DFT results

- otavite (cadmium carbonate) (No. 167): PET-OMAD-S (machine-learned potential) V/N 11.4 Å³/atom [experimental value: volume = 11.39 Å³/atom (diffraction)]
- hexagonal close-packed zinc: DFT (PBEsol) c-axis resistivity–mean free path product 7.010 10⁻¹⁶ Ω m²